Simulation summary

Sb2Se2Te [R3m], +2.4% uniaxial strain along [1-100] by r2SCAN+D3(BJ) → lattice constant a 4.181 Å, lattice constant c 29.25 Å, density 6.042 g/cm³, mean distance to the nearest neighbour 2.893 Å, shortest distance from Te to its first shell of neighbours 2.962 Å, longest distance from Te to its first shell of neighbours 2.967 Å [experimental value: unstrained Sb2Se2Te (R3m): a = 4.112, c = 29.495 Å (diffraction)]
ordered Cd0.25Hg0.75Te [R3m], at 0.5 GPa by r2SCAN → lowest optical phonon at the zone centre (negative if imaginary) 17.25 cm⁻¹
CoCN2 [P6_3/mmc], -3% biaxial strain in the (0001) plane, other dimensions held by PBEsol → calculated band gap 0.00 eV
Mg2Pb3 [R-3m], +1.2% shear strain between [0001] and [11-20] by EAM (force field) (remark: doubtful: it relaxed to a cell whose proportions differ from the given one's by over 8%) → lowest optical phonon at the zone centre (negative if imaginary) 23.76 cm⁻¹